Computed values

Ge2Ir3NiSi2 [No. 6] | PET-OMat-S (machine-learned potential) | compression modulus: 173 GPa
IrMo [No. 187] | RPBE | V/N: 15.1 Å³/atom [measured: IrMo (Pmma): volume 14.64 Å³/atom (diffraction)]